DFT results

r2SCAN gives SnAgSb [F-43m] an a-axis length of 6.809 Å, a mass per unit volume of 7.329 g/cm3, an average nearest-neighbour interatomic distance of 2.948 Å and a shortest nearest-neighbor distance of 2.948 Å.
r2SCAN predicts that the Ge_Nb defect in α-Pd3Nb (on 1 of 9 sublattice sites) has an a-axis length of 3.907 Å, a c lattice constant of 7.976 Å, an average nearest-neighbor distance at the 12-coordinate dopant site of 2.788 Å and a relative change in mean atomic volume of -0.290 %.
r2SCAN gives the P_B defect in Pt3B [P6322] (on 1 of 6 sublattice sites) an a-axis length of 5.305 Å, a c lattice constant of 4.625 Å, an average nearest-neighbor distance at the 6-coordinate dopant site of 2.305 Å and a relative change in mean atomic volume of 2.863 %.
r2SCAN gives Hf4C2SbAs [P-6m2] an a-axis length of 3.420 Å, a c lattice constant of 13.08 Å, a mass per unit volume of 11.72 g/cm3, an average nearest-neighbour interatomic distance of 2.450 Å and a shortest nearest-neighbor distance of 2.310 Å.
r2SCAN+rVV10 gives IrMnCl6 [C2] an a-axis length of 6.079 Å, a b of 10.37 Å, a c lattice constant of 6.046 Å, a mass per unit volume of 4.262 g/cm3, an average nearest-neighbour interatomic distance of 2.346 Å and a β (conventional cell) of 109.8 deg.
r2SCAN gives Sb substituting for Sn in Al2SnO5 [Cmcm] (1 in 6) an a-axis length of 3.644 Å, a b of 9.571 Å, a c lattice constant of 10.11 Å, an average nearest-neighbor distance at the 6-coordinate dopant site of 2.119 Å and a relative change in mean atomic volume of 0.697 %.
r2SCAN predicts that Ni substituting for Co in Hf3Co2Zn3 [P31m] (1 in 6) has an a-axis length of 6.749 Å, a c lattice constant of 3.258 Å, an average nearest-neighbor distance at the 9-coordinate dopant site of 2.634 Å and a relative change in mean atomic volume of 0.252 %.
r2SCAN predicts that the Ti_Zr defect in Zr2HfB6 [P6/mmm] (on 1 of 12 sublattice sites) has an a-axis length of 5.457 Å, a c lattice constant of 3.511 Å, an average nearest-neighbor distance at the 12-coordinate dopant site of 2.500 Å and a relative change in mean atomic volume of -0.861 %.
r2SCAN gives the Cd_Zn defect (site 1 of 2) in Ta2Zn3O8 [C2/c] (on 1 of 6 sublattice sites) an a-axis length of 8.932 Å, a b of 8.430 Å, a c lattice constant of 9.624 Å, an average nearest-neighbor distance at the 4-coordinate dopant site of 2.132 Å and a relative change in mean atomic volume of 3.417 %.
r2SCAN gives Mg4Pt2PdAg [R-3m] an a-axis length of 4.494 Å and a c lattice constant of 22.05 Å.
r2SCAN gives the Se_Te defect (site 1 of 2) in ZnCu2SiSTe3 [Cm] (on 1 of 12 sublattice sites) an a-axis length of 8.105 Å, a b of 8.217 Å, a c lattice constant of 6.978 Å, an average nearest-neighbor distance at the 4-coordinate dopant site of 2.471 Å and a relative change in mean atomic volume of -1.302 %.
rVV10 predicts that the As_Te defect (site 1 of 4) in MoTaSe2Te2 [P3m1] (on 1 of 12 sublattice sites) has an a-axis length of 3.541 Å, a c lattice constant of 26.95 Å, an average nearest-neighbor distance at the 3-coordinate dopant site of 2.596 Å and a relative change in mean atomic volume of -1.183 %.
r2SCAN gives ZnMgSiO4 [Pmc21] an a-axis length of 2.794 Å, a b of 4.964 Å and a c lattice constant of 9.095 Å.
r2SCAN gives the P_Te defect in HgCu2GeS3Te [Cm] (on 1 of 4 sublattice sites) an a-axis length of 7.997 Å, a b of 7.916 Å, a c lattice constant of 6.691 Å, an average nearest-neighbor distance at the 4-coordinate dopant site of 2.305 Å and a relative change in mean atomic volume of -2.328 %.
r2SCAN predicts that the Ge_Al defect (5-fold site) in Al3LaSi [I4mm] (on 1 of 15 sublattice sites) has an a-axis length of 4.249 Å, a c lattice constant of 11.13 Å, an average nearest-neighbor distance at the 5-coordinate dopant site of 2.630 Å and a relative change in mean atomic volume of -0.173 %.
r2SCAN gives Ga2IrZr [Cmcm] an a-axis length of 4.232 Å, a b of 9.734 Å, a c lattice constant of 6.451 Å, a mass per unit volume of 10.57 g/cm3, an average nearest-neighbour interatomic distance of 2.597 Å and a shortest nearest-neighbor distance of 2.535 Å.
r2SCAN gives trirutile V2WO6 an a-axis length of 4.621 Å, a c lattice constant of 8.867 Å, a mass per unit volume of 6.696 g/cm3, an average nearest-neighbour interatomic distance of 1.936 Å and a shortest nearest-neighbor distance of 1.928 Å. As measured, it has a = 4.621, c = 8.886 Å (diffraction) and a density of 6560 kg/m³, or 6.56 g/cm³.
HSE06 predicts that PdBa2S [Imma] has an a-axis length of 9.115 Å, a b of 12.93 Å, a c lattice constant of 9.175 Å, a mass per unit volume of 5.074 g/cm3, an average nearest-neighbour interatomic distance of 3.212 Å and a mean S–neighbor distance (6 nearest neighbors) of 3.217 Å.
r2SCAN predicts that the Si_Sb defect (site 2 of 4) in Al3Ga2AsSb4 [P1] (on 1 of 12 sublattice sites) has an a-axis length of 4.248 Å, a b of 6.033 Å, a c lattice constant of 11.31 Å, an average nearest-neighbor distance at the 4-coordinate dopant site of 2.445 Å and a relative change in mean atomic volume of -1.736 %.
r2SCAN predicts that Al8Zr3Y [R3m] has an a-axis length of 5.361 Å and a c lattice constant of 26.33 Å.
rev-vdW-DF2 predicts that GaInSe2 [P3m1] has an a-axis length of 3.917 Å and a c lattice constant of 16.43 Å.
HSE06+D3 predicts that YHBrI [R3m] has an a-axis length of 3.898 Å, a c lattice constant of 22.68 Å, a mass per unit volume of 4.954 g/cm3, an average nearest-neighbour interatomic distance of 2.625 Å and a mean interlayer distance of 7.560 Å.
PBEsol gives Au2Ni [I4/mmm] an a-axis length of 2.841 Å, a c lattice constant of 10.98 Å, a mass per unit volume of 16.95 g/cm3, an average nearest-neighbour interatomic distance of 2.628 Å and a shortest nearest-neighbor distance of 2.628 Å.
rVV10 predicts that the Pb_Bi defect in BiTeSe4 [P-1] (on 1 of 6 sublattice sites) has an a-axis length of 4.041 Å, a b of 6.490 Å, a c lattice constant of 7.052 Å, an average nearest-neighbor distance at the 6-coordinate dopant site of 2.953 Å and a relative change in mean atomic volume of -0.378 %.